Calculated properties

Crystal, Space group, Case, experimental value, Method, Remark, Result
ZrTaNb2N4 (zirconium tantalum niobium nitride), "P-6m2, no. 187", uniaxially strained by +3% along [0001], -, r²SCAN, -, "density of states within about 0.2 eV of the Fermi level 0.219 states/eV per atom; energy relative to the unstrained cell 17.08 meV/atom; uniaxial stress, positive in tension 16.76 GPa"
La2RuVO6, P4/mmm, at 7.5 GPa, -, GGA-PBE, -, lattice constant a 3.938 Å; lattice constant c 7.626 Å; density 7.382 g/cm³; mean distance to the nearest neighbour 2.083 Å; shortest distance from La to its first shell of neighbours 2.714 Å; longest distance from La to its first shell of neighbours 2.786 Å
Al2SbAs, "P-4m2, no. 115", -, -, PBE0, -, calculated band gap 2.05 eV
Mn3IrC, P-4m2, on the lattice of Mn3IrN, -, GGA-PBE, -, mean distance to the nearest neighbour 2.075 Å; mean distance from the C site to its 6 nearest neighbours 1.934 Å
body-centered cubic Rb, -, -, bulk modulus = 2.5 GPa (bcc), revPBE, -, bulk modulus 2 GPa
Zr4HfCN4, "R3m, no. 160", -1.5% (0001) biaxial strain, -, GGA-PBE, -, "density of states within about 0.2 eV of the Fermi level 0.310 states/eV per atom; energy relative to the unstrained cell 8.115 meV/atom; mean in-plane stress, positive in tension -7.150 GPa"
HfSnO4 (hafnium tin oxide), "R-3m, no. 166", at 10 GPa, -, GGA-PBEsol, -, volume 10.4 Å³/atom
wurtzite BN, -, at 8 GPa, BN (F-43m) at ambient pressure: volume = 5.91 Å³/atom (diffraction), LDA, -, volume 5.7 Å³/atom
Li6NCl3, I4/m, -, -, PBEsol+D3(BJ), -, hole mass (harmonic mean over directions) 2.815 m_e
Na3NbO8 (sodium niobium oxide), "I-42m, no. 121", +1% (001) biaxial strain, -, GGA-PBE, -, volume 13.2 Å³/atom
GeSiO4, "Cmmm, no. 65", -, -, rSCAN, doubtful: it includes the strain energy of another functional's geometry, energy of formation -2.39 eV/atom
MoNiAl2 intermetallic, "Fm-3m, no. 225", -, -, r²SCAN, -, density of states within about 0.2 eV of the Fermi level 0.768 states/eV per atom; mean Fermi velocity 4.345 10⁵ m/s
Al10AgCuNb2Ta2, "I4/mmm, no. 139", -, -, GGA-PBE, -, volume 16.2 Å³/atom
Pt2S2SeTe, "Cm, no. 8", uniaxially strained by -2% along [100], -, PET-OMat-S (machine-learned potential), doubtful: it relaxed to a cell whose proportions differ from the given one's by over 8%, "energy relative to the unstrained cell 0.568 meV/atom; uniaxial stress, positive in tension -0.422 GPa"
rock-salt AgCl, -, -, volume = 21.33 Å³/atom (diffraction), GGA-PBEsol, -, volume 20.2 Å³/atom
Sc3V3Tl2C2, P-4m2, +0.5% biaxial strain in the (110) plane, -, LDA, -, density of states within about 0.2 eV of the Fermi level 0.621 states/eV per atom; spin polarisation near the Fermi level -5.67 %; largest spin moment on one atom 1.167 μB
hcp K, "P63/mmc, no. 194", -, K (Im-3m): volume = 75.62 Å³/atom (diffraction), r²SCAN, -, volume 76.5 Å³/atom
Sc2Ni2Sn intermetallic, "P4/mbm, no. 127", -, -, PW91, -, calculated band gap 0.00 eV
Cd4HgTe5 (cadmium mercury telluride), "R3m, no. 160", -, -, GGA-PBE, doubtful: the gap is so narrow that the bands may be inverted, hole mass (harmonic mean over directions) 0.076 m_e
Pb2GeSe3, "P-3m1, no. 164", "P-3m1 configuration, 17% heteroatomic pairs", -, PET-MAD-S 1.6 (machine-learned potential), -, energy relative to the P-3m1 order with 33% unlike pairs 1.202 meV/atom
YGa4N5 (yttrium gallium nitride), "R-3m, no. 166", -, -, GGA-PBEsol, -, density 6.997 g/cm³; mean distance to the nearest neighbour 2.164 Å; lattice constant a 3.103 Å; lattice constant c 37.39 Å; mean distance from the Ga site to its 6 nearest neighbours 2.154 Å
FeIr2Sn3, Cmmm, -, -, GGA-PBE, -, lowest optical phonon at the zone centre (negative if imaginary) 30.03 cm⁻¹
MgNiCl4 (magnesium nickel chloride), -, two-dimensional (2D) nanosheet, -, GGA-PBE, -, calculated band gap 1.54 eV
Ti4CN3, "Pmmm, no. 47", -2% (010) biaxial strain, -, LDA, -, volume 9.0 Å³/atom
TaNb2P3 (tantalum niobium phosphide), "Fdd2, no. 43", -0.75% (001) biaxial strain, -, GGA-PBEsol, -, lattice constant a 4.655 Å; lattice constant b 13.96 Å; lattice constant c 11.37 Å; density 8.266 g/cm³; mean distance to the nearest neighbour 2.511 Å; shortest distance from P to its first shell of neighbours 2.511 Å
GaInSSe, "P-6m2, no. 187", at 2 GPa, -, LDA, -, calculated band gap 0.46 eV
RbMgBi, P4/nmm, on the lattice of KMgBi, -, GGA-PBEsol, -, hole mass (harmonic mean over directions) 0.386 m_e; shear modulus (Hill average) 12.98 GPa; Young's modulus (Hill average) 33.65 GPa; elastic constant C11 55.30 GPa; elastic constant C12 11.41 GPa
Mg2CdZnO4, P3m1, +6.75% shear strain between [1-100] and [0001], -, LDA, -, energy relative to the unstrained cell 5.886 meV/atom; shear stress 2.206 GPa
TaVO5 (tantalum vanadium oxide), "Pm, no. 6", at 12 GPa, -, GW (G0W0 from PBEsol), -, calculated band gap 2.69 eV
BiSbTe3, Cm, at 1 GPa, -, PBE+D3(BJ), -, lattice constant a 15.27 Å; lattice constant b 4.252 Å; lattice constant c 9.522 Å; density 7.685 g/cm³; mean distance to the nearest neighbour 2.942 Å
SrCu2O3 (strontium copper oxide), "Cmmm, no. 65", -3% (001) biaxial strain, -, GGA-PBE, -, longest distance from Cu to its first shell of neighbours 1.931 Å
LiScNb2O6, P4/mmm, -, -, AM05, -, density of states within about 0.2 eV of the Fermi level 0.527 states/eV per atom